DFT results

According to HSE06, pyrochlore lanthanum dititanate has a calculated band-gap energy of 4.45 eV. Experimentally, La2Ti2O7 (layered perovskite, P21) has a band gap of 4.05 eV (powder, UV-Vis diffuse reflectance).
At the PBE level, the (1 0 0) surface of BeCdSn2P4 (I-4) (t_film = 11.3 Å) shows an EA of 4.01 eV.
According to PBEsol, Sn3SiO8 (P2) has a calculated density of 6.551 g cm⁻³, an average nearest-neighbor distance of 1.901 Å, a lattice parameter a of 4.586 Å, a unit cell dimension b of 5.592 Å, a c of 5.065 Å and an angle β between the conventional lattice vectors a and c of 91.87 °.
According to r2SCAN, Hf2Ta3C5 (C2/m) has a lattice parameter a of 5.548 Å, a unit cell dimension b of 3.203 Å and a c of 13.21 Å.
At the r2SCAN level, Ba replacing Cs in vacancy-ordered double perovskite cesium hexachlorostannate (dopant: Ba, 12.5%) shows a lattice parameter a of 10.36 Å, an average of the 12 shortest interatomic distances from the doping site of 3.484 Å and a relative variation of the volume per atom of -3.030 %.
According to PBEsol, W3Mo (P2/m) has a lattice parameter a of 2.724 Å, a unit cell dimension b of 4.464 Å and a c of 5.222 Å.
According to SevenNet-0 (machine-learned potential), Ta substituting for Hf (next to 2 C and 4 N) in Hf2CN (P-1) (1 in 16) has a substitution energy of 1.18 eV.
At the LDA level, a sheet of Y2C2IBr (Cm) (N = 2 layers) shows a DOS near EF (about ±0.2 eV) of 0.294 states/eV per atom.
At the r2SCAN level, the (1 1 1) surface of L12 FeNi3 (Pm-3m) (t_film = 8.1 Å) (remark: doubtful) shows a DOS(EF) of 0.402 states/eV per atom and a spin polarization near the Fermi level of -34.89 %.
According to r2SCAN, Te replacing As (next to 1 Sn and 3 Zn) in zinc tin arsenide (ZnSnAs2) (R3m) (substituted fraction x = 1/14) has a substitution energy of 0.09 eV.
According to revPBE, a sheet of W2Mo2Se3STe4 (remark: doubtful) has an EA of 4.15 eV.
According to PBE+D3(BJ), a neutral Hf vacancy in 1T-HfSe2 (P-3m1) (27-atom cell) has an average outward displacement of the defect's nearest neighbors of 0.064 Å and a maximum atomic displacement in the host lattice of 0.067 Å.
At the PBEsol level, Cd replacing Ga in wurtzite gallium nitride (substituted fraction x = 1/18) shows a lattice parameter a of 3.198 Å, a c of 5.230 Å, an average of the 4 shortest interatomic distances from the doping site of 2.173 Å and a relative variation of the volume per atom of 1.972 %.
At the PBEsol level, Mg4SnSiO8 (F-43m) shows an ε∞ (isotropic average) of 3.394.
According to LDA, a sheet of ZrSnS4 (P2/m) (N = 2 layers) has an EA of 6.63 eV.
According to LDA, a sheet of Pt2Se3Te (P3m1) (1-layer) (remark: doubtful: the gap is so narrow that the bands may be crossed or inverted) has a calculated direct band gap of 0.641 eV.
According to r2SCAN, a neutral Cu interstitial defect in cubic spinel zinc indate (28-atom cell, μi = μi(pure element)) (remark: doubtful: it includes the strain energy of another functional's geometry) has a defect formation energy of 2.49 eV.
According to PBE, P replacing O in rutile (titanium dioxide) (substituted fraction x = 1/16) has a net magnetic moment of the simulation cell (spin only) of 1 μB and a largest single-site spin moment (m_max) of 0.384 μB.
According to PBEsol, CdZn4Se5 (I-4m2) has a lattice parameter a of 4.032 Å, a c of 28.77 Å, a calculated density of 5.459 g cm⁻³, an average nearest-neighbor distance of 2.461 Å and a shortest nearest-neighbor distance of 2.441 Å.
At the PBE level, antifluorite sodium selenide shows a volume of 26.6 Å³/atom. As measured, it has a volume of 26.31 Å³/atom (diffraction).
At the r2SCAN+D3(BJ) level, W3S5Se (Cm) shows an avg. interlayer spacing of 6.268 Å.
At the PBEsol level, the (11-20) surface of manganese antimonide (MnSb) (P63/mmc) (t_film = 8.0 Å) shows a DOS near EF (about ±0.4 eV) of 0.779 states/eV per atom, a spin polarization near the Fermi level of -22.56 % and a largest single-site spin moment (m_max) of 3.399 μB.
At the PBEsol level, Hf2ZnHgO6 (R3) (remark: doubtful: the cell and its end members may not have kept one structure) shows a mixing enthalpy with respect to R32 HfZnO3 and R32 HfHgO3 of -8.003 meV atom⁻¹.
According to HSE06@PBE, the (11-20) surface of MgCdS2 (P3m1) (t_film = 10.2 Å) has a calculated direct band gap of 3.316 eV.